PBE predicts that monoclinic In$_{2}$GeSiO$_{7}$ (space group Cm) (biaxial ε$_{∥}$ = -1.5%, (001) plane) has a computed VBM–CBM gap of 2.36 eV.
r2SCAN predicts that trigonal AlInPAs (space group P3m1) has a computed VBM–CBM gap of 1.34 eV.
PBE+D3(BJ) gives trigonal Ga$_{3}$InTeSe$_{3}$ (space group P3m1) (+3% [11-20] uniaxial strain, lateral dimensions fixed) a computed VBM–CBM gap of 0.00 eV.
HSE06@PBE predicts that MgZnGeO4 (space group I212121) (+2.4% uniaxial strain along [010]) has a computed VBM–CBM gap of 4.24 eV.
HSE06@PBE gives tetragonal HfZr$_{3}$S$_{8}$ (space group P-4m2) a computed VBM–CBM gap of 1.79 eV.
r2SCAN predicts that La3YO6 (space group Pm) has a computed VBM–CBM gap of 4.22 eV.
PBE+U predicts that rutile-type nickel(II) fluoride (biaxial ε$_{∥}$ = -0.8%, (001) plane) has a computed VBM–CBM gap of 4.67 eV. Measurements on unstrained NiF2 (P42/mnm) find a band gap of 9.0 eV.
B3LYP gives monoclinic bismuth antimonate (space group P2$_{1}$/c) a computed VBM–CBM gap of 3.15 eV.
PBE predicts that InGa3N4 (space group P-6m2) (on the lattice of InAl3N4) has a computed VBM–CBM gap of 0.93 eV. When InGa3N4 (alloy, P63mc) is measured, the band gap is 2.55 eV (film, 105 nm, 295 K, optical transmission).
HSE06@PBE gives tetragonal LuAP (space group I4/mcm) a computed VBM–CBM gap of 5.88 eV.
PBE gives monoclinic Pd$_{7}$Pt$_{7}$Li$_{2}$ (space group Cm) (biaxial ε$_{∥}$ = -0.8%, (010) plane) a computed VBM–CBM gap of 0.00 eV.
PBE predicts that orthorhombic Zn$_{4}$S$_{5}$F$_{3}$ (space group Imm2) (at the lattice parameters of Ni$_{4}$S$_{5}$F$_{3}$) has a computed VBM–CBM gap of 0.00 eV.
LDA gives TlSe-type TlInTe2 (space group I4/mcm) (+1% biaxial strain in the (110) plane) a computed VBM–CBM gap of 0.00 eV. When unstrained TlInTe2 (I4/mcm) is measured, the band gap is 0.86 eV (indirect).
HSE06 gives rhombohedral Nb$_{2}$TiSe$_{6}$ (space group R-3) a computed VBM–CBM gap of 0.00 eV.
PBE predicts that cubic perovskite strontium ferrate(IV) ((001)-layered antiferromagnetic order) has a computed VBM–CBM gap of 0.00 eV. Experiment gives SrFeO3 (Pm-3m) a band gap of 0.0 eV (film, ellipsometry).
PBEsol gives cubic cesium bromide (space group Fm-3m) (at the lattice parameters of CsI) a computed VBM–CBM gap of 3.96 eV. As measured, unstrained CsBr (CsCl type, Pm-3m) has a band gap of 7.3 eV (mostly low-temperature values).
PBE predicts that orthorhombic Ni$_{3}$PtGe$_{4}$ (space group Cmmm) (P = 6 GPa) has a computed VBM–CBM gap of 0.00 eV.
PBE predicts that orthorhombic GaSnCu$_{6}$ (space group Pmm2) has a computed VBM–CBM gap of 0.00 eV.
r2SCAN predicts that MgCd3 (space group Pm-3m) has a computed VBM–CBM gap of 0.00 eV. In the lab, MgCd3 (DO_19, P63/mmc) shows a band gap of 0 eV (a metal, no gap).
LDA (VWN) predicts that orthorhombic PtIrMoW (space group Pmm2) (ε_[001] = +2%, uniaxial) has a computed VBM–CBM gap of 0.00 eV.
PBE+D3(BJ) gives tetragonal Al$_{6}$P$_{5}$As (space group P-4m2) (P = 2 GPa) a computed VBM–CBM gap of 1.33 eV.
revPBE predicts that orthorhombic SnCuAg$_{2}$ (space group Pmn2$_{1}$) has a computed VBM–CBM gap of 0.00 eV.
r2SCAN predicts that tetragonal cesium superoxide (P = 2 GPa) has a computed VBM–CBM gap of 0.00 eV.
HSE06@PBE gives monoclinic Ge$_{4}$SSe$_{3}$ (space group Pm) (biaxial ε$_{∥}$ = +2%, (001) plane) a computed VBM–CBM gap of 1.58 eV. Experiment gives GeS0.25Se0.75 (alloy, Pnma) a band gap of 1.27 eV (nanostructure, diffuse reflectance).